DFT (PBEsol) run on InGaP2 in Cmmm, at 6 GPa (remark: without LO-TO splitting) finished: maximum zone-center phonon frequency (no LO-TO splitting) = 413 cm-1; vs expt.: InGaP2 (alloy, F-43m) at ambient pressure: highest zone-centre phonon 372 cm⁻¹ (infrared transmission)
PET-MAD-S 1.6 (machine-learned potential) run on PtPd2Al in P4/mmm, on the lattice of PtPd2In (remark: without LO-TO splitting) finished: maximum zone-center phonon frequency (no LO-TO splitting) = 184 cm-1
DFT (PBEsol) run on Cu2 Zr1 in P2₁/m, on the lattice of ZrGe2 (remark: without LO-TO splitting) finished: maximum zone-center phonon frequency (no LO-TO splitting) = 221 cm-1
hybrid DFT (HSE06) run on Ba2 O6 Sn1 Ta1 in P4/mmm, -0.75% uniaxial strain along [110] (remark: without LO-TO splitting) finished: maximum zone-center phonon frequency (no LO-TO splitting) = 638 cm-1
DFT (r2SCAN) run on Ba2LaRuO6 in R-3, -0.75% biaxial strain in the (0001) plane (remark: not the ground state; without LO-TO splitting) finished: maximum zone-center phonon frequency (no LO-TO splitting) = 748 cm-1
DFT (PBEsol) run on ZrAu3 in P63/mmc (remark: without LO-TO splitting) finished: maximum zone-center phonon frequency (no LO-TO splitting) = 176 cm-1
DFT (PBEsol) run on Cu1 S7 Y3 Zr1 in P6₃mc (remark: without LO-TO splitting) finished: maximum zone-center phonon frequency (no LO-TO splitting) = 389 cm-1
DFT (r2SCAN) run on Al1 O4 W1 in Cmmm, -3% uniaxial strain along [001] (remark: without LO-TO splitting) finished: maximum zone-center phonon frequency (no LO-TO splitting) = 899 cm-1
DFT (r2SCAN) run on orthorhombic PdSn (remark: without LO-TO splitting) finished: maximum zone-center phonon frequency (no LO-TO splitting) = 185 cm-1
PET-OMat-S (machine-learned potential) run on Co1 Ir3 in Pm3̄m (remark: without LO-TO splitting) finished: maximum zone-center phonon frequency (no LO-TO splitting) = 180 cm-1
DFT (LDA) run on Sb3AlN3P in P3m1 (remark: doubtful: it relaxed to a cell whose proportions differ from the given one's by over 8%; without LO-TO splitting) finished: maximum zone-center phonon frequency (no LO-TO splitting) = 630 cm-1
DFT (PBEsol) run on Ga1 N6 Sc3 Y2 in P6̄m2 (remark: without LO-TO splitting) finished: maximum zone-center phonon frequency (no LO-TO splitting) = 757 cm-1
DFT (PBEsol) run on Ta3Pt4 in I4/mmm (remark: without LO-TO splitting) finished: maximum zone-center phonon frequency (no LO-TO splitting) = 187 cm-1
MACE-MPA-0 (machine-learned potential) run on Ca3 Cu2 Mg2 P4 in P3̄m1 (remark: without LO-TO splitting) finished: maximum zone-center phonon frequency (no LO-TO splitting) = 348 cm-1
PET-OMat-S (machine-learned potential) run on Pb3 Se1 Sn2 Te4 in I4mm (remark: without LO-TO splitting) finished: maximum zone-center phonon frequency (no LO-TO splitting) = 129 cm-1
DFT (PBEsol) run on L12 trititanium aluminide (remark: without LO-TO splitting) finished: maximum zone-center phonon frequency (no LO-TO splitting) = 303 cm-1
SevenNet-0 (machine-learned potential) run on Al1 Ga3 N3 P1 in Cm (remark: without LO-TO splitting) finished: maximum zone-center phonon frequency (no LO-TO splitting) = 573 cm-1
DFT (PBEsol) run on Pt4Pd3Si in I4/mmm, +3.38% shear strain between [110] and [001] (remark: without LO-TO splitting) finished: maximum zone-center phonon frequency (no LO-TO splitting) = 259 cm-1
PET-OMAD-S (machine-learned potential) run on Al2 In1 Sn1 in Fm3̄m (remark: without LO-TO splitting) finished: maximum zone-center phonon frequency (no LO-TO splitting) = 162 cm-1
hybrid DFT (HSE06) run on SnZn3Te4 in P-43m (remark: without LO-TO splitting) finished: maximum zone-center phonon frequency (no LO-TO splitting) = 158 cm-1
DFT (r2SCAN) run on W3Al4 in I4/mmm (remark: without LO-TO splitting) finished: maximum zone-center phonon frequency (no LO-TO splitting) = 358 cm-1
DFT (r2SCAN) run on S2 Se1 Te1 Zn4 in P4̄m2 (remark: without LO-TO splitting) finished: maximum zone-center phonon frequency (no LO-TO splitting) = 309 cm-1
DFT (r2SCAN) run on BaSi2 in P4332, +1.2% biaxial strain in the (001) plane (remark: without LO-TO splitting) finished: maximum zone-center phonon frequency (no LO-TO splitting) = 345 cm-1; vs expt.: BaSi2 (orthorhombic, Pnma): highest zone-centre phonon 486 cm⁻¹ (film, Raman microscopy)
DFT (r2SCAN) run on CsKBe2Br6 in Cm, +1.5% biaxial strain in the (100) plane (remark: without LO-TO splitting) finished: maximum zone-center phonon frequency (no LO-TO splitting) = 537 cm-1
DFT (PBEsol) run on CdGeP₂ (cadmium germanium phosphide) in P4̄m2 (remark: without LO-TO splitting) finished: maximum zone-center phonon frequency (no LO-TO splitting) = 360 cm-1
DFT (PBEsol) run on TiAuIn in F-43m (remark: without LO-TO splitting) finished: maximum zone-center phonon frequency (no LO-TO splitting) = 200 cm-1
vdW-DF2 run on Hf3 Te2 in I4/mmm (remark: without LO-TO splitting) finished: maximum zone-center phonon frequency (no LO-TO splitting) = 154 cm-1
DFT (PBEsol) run on Cd1 Hg4 Se1 Te4 in R3m, on the lattice of Hg4ZnSeTe4 (remark: without LO-TO splitting) finished: maximum zone-center phonon frequency (no LO-TO splitting) = 169 cm-1
SevenNet-0 (machine-learned potential) run on Ge1 I6 Rb1 Sb1 in P312 (remark: without LO-TO splitting) finished: maximum zone-center phonon frequency (no LO-TO splitting) = 136 cm-1
PET-MAD-S 1.6 (machine-learned potential) run on Pd5 Zn1 in P6̄2m (remark: without LO-TO splitting) finished: maximum zone-center phonon frequency (no LO-TO splitting) = 219 cm-1
DFT (PBEsol) run on elpasolite Cs₂NaInBr₆ (remark: without LO-TO splitting) finished: maximum zone-center phonon frequency (no LO-TO splitting) = 181 cm-1
PET-OMAD-S (machine-learned potential) run on Al1 Cu2 Pd1 in P4/mmm (remark: without LO-TO splitting) finished: maximum zone-center phonon frequency (no LO-TO splitting) = 276 cm-1